Computed values

Within DD-RSH-CAM+SOC, karrooite (magnesium dititanate) is found to have a theoretical smallest valence-to-conduction band gap at the same k-point of 6.033 eV. In experiments on it, the band gap is 3.6 eV (298 K).
Cu$_2$CdGeSe$_3$Te [No. 8] was studied in GGA-PBEsol, where its E$_{form}$ equals -0.26 eV per atom.
MgCd$_2$ZnO$_4$ [No. 156] was studied in GGA-PBEsol, where its mean atomic volume equals 13.9 Å³/atom.
Within evGW@r²SCAN, SrZnSi$_2$N$_4$ [No. 82] is found to have a theoretical band gap of 3.62 eV.
Within r²SCAN, AgCuMgSiTe4 [I-4] (on the lattice of AgCuCdSiTe4) is found to have a ⟨d$_{NN}$⟩ of 2.620 Å and a mean distance between the magnesium site and the 4 closest atoms of 2.844 Å.
Sr$_2$CdBi$_2$ [No. 36] was studied in HSE, where its E$_{form}$ equals -0.85 eV per atom.
Within r²SCAN, SrCP$_2$ [No. 166] is found to have an effective mass of electrons of 0.31 m_e.
BaAlAgGe2 [I-4m2] was studied in BEEF-vdW, where its mean atomic volume equals 23.6 Å³/atom.
Within r²SCAN, In$_2$Ga$_3$P$_4$Sb [No. 160] (remark: without LO-TO splitting) is found to have a highest optical phonon frequency at Γ of 368 cm-1.
Within PET-OMat-S (machine-learned potential), Al$_2$PN [No. 123] is found to have a highest Gamma-point phonon wavenumber of the calculated cell of 536.8 cm-1.
Within GGA-PBEsol, KPtO6I [P312] (-0.75% biaxial strain in the (11-20) plane) is found to have a lowest optical-branch frequency at the BZ center (negative for an imaginary mode) of 105.9 cm-1, a mean electronic dielectric constant ε$_∞$ of 4.267 and an isotropically averaged refractive index n(λ → ∞) of 2.066.
LaFCl2 [R3m] was studied in HSE06+D3(BJ), where its highest Gamma-point phonon wavenumber of the calculated cell equals 374.8 cm-1.
Zn$_6$S$_5$O [No. 6] was studied in GGA-PBEsol, where its E$_{form}$ equals -0.88 eV per atom.
Within r²SCAN, Hf$_4$InAl [No. 187] (in the Sc$_4$InAl lattice) is found to have an e-ph resistivity at room temperature (I ∥ ab) of 83.66 micro-ohm cm, a c-axis resistivity due to electron-phonon scattering at room temperature of 51.44 micro-ohm cm, an e-ph coupling constant of 0.579 and an electronic MFP λ$_e$ (T = 300 K) of 2.383 nm.
Within HSE12s, ScNiMg [P-62m] is found to have a DOS near E$_F$ (about ±0.2 eV) of 0.652 states/eV per atom.
Within r²SCAN, Co$_4$PtNi [No. 191] (external pressure of 12 GPa) is found to have a theoretical band gap of 0.00 eV.
Within r²SCAN+SOC, SrAuZnGa$_2$ [No. 119] is found to have a DOS near E$_F$ (about ±0.2 eV) of 0.401 states/eV per atom.
Ca$_4$SeSF$_4$ [No. 12] was studied in evGW0@r²SCAN, where its theoretical band gap equals 5.34 eV.
Within PET-MAD-S 1.6 (machine-learned potential), chalcopyrite silver indium telluride (+1.5% [110] uniaxial strain) (remark: without LO-TO splitting) is found to have a highest optical phonon frequency at Γ of 161 cm-1. Experimentally, unstrained AgInTe2 (I-42d) has a highest zone-centre phonon of 168 cm⁻¹ (far-infrared reflectivity).
Within GGA-PBEsol, Li$_2$AgAsS$_4$ [No. 121] (biaxial ε$_∥$ = +4.5%, (100) plane) is found to have a static dielectric constant κ of 8.9.
WMoO$_6$ [No. 160] (external pressure of 4 GPa) was studied in GGA-PBEsol (remark: without LO-TO splitting), where its highest optical phonon frequency at Γ equals 1068 cm-1.
Within GGA-PBEsol, KNaZn$_2$P$_2$ [No. 164] (remark: without LO-TO splitting) is found to have a highest optical phonon frequency at Γ of 337 cm-1.
Within GGA-PBEsol, rhombohedral lanthanum ferrite [No. 167] (external pressure of 2.5 GPa) is found to have a magnetization M of 0.56 Bohr magnetons per atom. Measurements on LaFeO3 (orthorhombic perovskite, Pnma) at ambient pressure find a saturation moment per atom of 0.0088 μB (single crystal, in a saturating field, weak ferromagnetic moment of canted antiferromagnet, bulk).
Within MS2, Ti$_2$Ru$_3$Al [No. 123] is found to have a mean atomic volume of 13.9 Å³/atom.